Compound & Symmetry & System & Theory & Result & lab value \\
\hline
C40 TaGe₂ & - & uniaxially strained by +1% along [0001], zero transverse strain & r2SCAN & mean distance to the nearest neighbour 2.679 Å; shortest distance from Ge to its first shell of neighbours 2.672 Å; longest distance from Ge to its first shell of neighbours 2.896 Å & - \\
Sc₃Co₉Sn₃Si₂ & P6̄2m, no. 189 & - & PBE & formation energy -0.38 eV per atom & - \\
Li₈SnO₆ & R3̄, no. 148 & at 9 GPa & rigid-ion Morse (force field) & volume 8.4 Å³ per atom & Li8SnO6 (R-3) at ambient pressure: volume 8.77 Å³/atom (diffraction) \\
Pb₃HfNb₂O₉ & Cmmm, no. 65 & fixed Pb₃HfTi₂O₉ cell & PBEsol & mean distance to the nearest neighbour 2.144 Å; mean distance from the Nb site to its 6 nearest neighbours 1.984 Å & - \\